Simulation summary

rock-salt CaS [Fm-3m] by r2SCAN => calculated minimum vertical band gap 3.662 eV; vs measured: smallest direct gap = 5.34 eV (NaCl structure, 2 K, at X)
AlB2P2As [I-4m2] by PBEsol => formation enthalpy -0.17 eV/atom
CuNa<sub>2</sub>KO<sub>2</sub> [I4mm], at 8 GPa by GLLB-SC (remark: doubtful) => hole effective mass (harmonic mean over directions) 2.838 mₑ
TaWN2 [Imm2] by r2SCAN => electron-phonon coupling constant λ 0.731, electron MFP at 300 K 4.413 nm
antifluorite Na<sub>2</sub>Te by PBEsol (remark: without LO-TO splitting) => ω<sub>max</sub>(Γ) 157 cm-1
BaAgSF [P4/nmm] by HSE06+D3(BJ) => calculated minimum vertical band gap 2.689 eV
ordered In<sub>0.5</sub>Al<sub>0.5</sub>N [R-3m] by LDA => cell volume per atom 10.2 Å³/atom
InAl2Sb2As [I-4m2] by LDA (VWN) => calculated E<sub>g</sub> 0.26 eV
B1 KI by HSE06@PBE => calculated E<sub>g</sub> 4.91 eV; vs measured: band gap = 6.2 eV (rocksalt)
AgAl [P4/mmm] by PET-OMAD-S (machine-learned potential) => G<sub>H</sub> 17.97 GPa, E<sub>VRH</sub> 50.85 GPa, highest phonon frequency at q = 0 for the cell used in the calculation 281.3 cm-1, mixing enthalpy (reference states: Al and Ag, both in space group Fm-3m) -60.28 meV per atom, VRH Poisson's ratio 0.414, speed of sound (longitudinal, polycrystalline) 4.210 km s⁻¹
3C-SiC, under biaxial strain of -3.6% in the (001) plane by revTPSS => electron band mass 0.28 mₑ; vs measured: unstrained SiC (zincblende, F-43m): electron mass = 0.31 m_e
Y<sub>3</sub>LiNa<sub>2</sub>S<sub>6</sub> [C2/m] by PBEsol => formation enthalpy -1.89 eV/atom
rock-salt SrSe [Fm-3m], -2.4% biaxial strain in the (001) plane by PBEsol => cell volume per atom 28.6 Å³/atom; vs measured: unstrained SrSe (Fm-3m): volume = 30.23 Å³/atom (diffraction)
KF [Fm-3m] by PBE => VRH Poisson's ratio 0.262, speed of sound (longitudinal, polycrystalline) 4.636 km s⁻¹, polycrystalline shear wave velocity 2.634 km s⁻¹, Debye temperature (elastic) 321.7 K; vs measured: Poisson's ratio = 0.27 (rock salt, 298 K, Hill average of single-crystal constants, ultrasonic pulse), longitudinal speed of sound = 4.63 km/s (NaCl structure, polycrystal, derived from elastic constants and density, VRH average), transverse speed of sound = 2.587 km/s (298 K), Debye temperature = 336 K (from elastic constants at 4.2 K)
CaAlSiH [P3m1], -2% biaxial strain in the (0001) plane by PBEsol+D3 => strain-induced change in total energy 7.978 meV per atom, average in-plane stress (σ<sub>xx</sub> + σ<sub>yy</sub>)/2 (tensile > 0) -3.884 GPa
Ta [Im-3m] by WC => N(E) within ~0.4 eV of E<sub>F</sub> 1.271 states/eV per atom
zinc-blende GaAs [F-43m], -3% biaxial strain in the (001) plane, other dimensions held by r2SCAN+D3(BJ) => strain-induced change in total energy 24.27 meV per atom, average in-plane stress (σ<sub>xx</sub> + σ<sub>yy</sub>)/2 (tensile > 0) -6.117 GPa
TaWGe<sub>2</sub>Si<sub>2</sub> [P4mm] by PBEsol => formation enthalpy -0.30 eV/atom
heazlewoodite-type Ni<sub>3</sub>Se<sub>2</sub> by PBEsol => incompressibility 125 GPa
Ta3HfC4 [P4/mmm] by PBEsol => formation enthalpy -0.77 eV/atom
Al<sub>2</sub>IrLi [Fm-3m], with the lattice vectors of LiIrGa<sub>2</sub> by LDA => calculated E<sub>g</sub> 0.00 eV
Al<sub>2</sub>RhRu [P4/mmm] by MACE-MPA-0 (machine-learned potential) => formation enthalpy -0.93 eV/atom
MoSiC<sub>2</sub> [P-4m2] by revPBE => N(E) within ~0.2 eV of E<sub>F</sub> 0.704 states/eV per atom, Fermi-surface average of v<sub>F</sub> 3.680 10⁵ m/s
NiSi2 [Fm-3m] by r2SCAN => N(E) within ~0.2 eV of E<sub>F</sub> 0.272 states/eV per atom, Fermi-surface average of v<sub>F</sub> 6.643 10⁵ m/s, ħω_p (directional average) 5.321 eV, directionally averaged resistivity–mean free path product 13.93 10⁻¹⁶ Ω m²; vs measured: plasma energy = 4.6 eV